Simulation summary

PbB₂SiO₆ (space group R3̄), at the lattice parameters of PbB₂GeO₆ / PBEsol / static dielectric constant κ: 25.2
BaLa₂SnO₆ (space group R3) / PBEsol (remark: without LO-TO splitting) / ω_max(Γ): 555 1/cm
YZr₂Ni₂ (space group I4/mmm), at the lattice parameters of YTa₂Ni₂ / PBEsol / density of states within about 0.2 eV of the Fermi energy: 1.257 states/eV per atom
TiIrNiZn (space group I-4m2) / SevenNet-l3i5 (machine-learned potential) / Voigt–Reuss–Hill shear modulus: 41.89 GPa / polycrystalline Young's modulus (Hill): 117.1 GPa / elastic constant C11: 224.6 GPa / elastic constant C12: 146.0 GPa / elastic constant C13: 196.2 GPa / elastic constant C33: 247.3 GPa
tetragonal BaO2 (space group I4/mmm), -1.5% biaxial strain in the (110) plane / PBEsol / V/N: 15.7 Å³ per atom; vs measured: unstrained BaO2 (I4/mmm): volume = 16.52 Å³/atom (diffraction)
InGa₃P₃As (space group Amm2), uniaxially strained by +1% along [001] / PBEsol / frequency of the lowest Γ-point optical mode (negative values denote imaginary frequencies): 56.46 1/cm
Mo₄VRu (space group P4/mmm) / PBEsol / B_0: 270 GPa
Sr₂AlO₃H (space group I4mm), ε_biax = +3% in the (110) plane / r²SCAN+rVV10 / strain-induced change in total energy: 16.77 meV atom⁻¹ / mean in-plane stress (negative in compression): 6.508 GPa
Mn₃Sn₂Al (space group Cmmm) / r2SCAN (remark: not the ground state; without LO-TO splitting) / ω_max(Γ): 264 1/cm
BaMgSe₂ (space group Cmcm) / r2SCAN / frequency of the lowest Γ-point optical mode (negative values denote imaginary frequencies): -33.53 1/cm
ilmenite cobalt metatitanate / r²SCAN+rVV10 / formation energy per atom: -2.52 eV atom⁻¹; vs measured: formation enthalpy = -1207.5 kJ/mol (trigonal, 298 K)
Ni2ZrGe2 (space group I4/mmm) / PBEsol / electrical resistivity at 300 K: 18.0 uOhm cm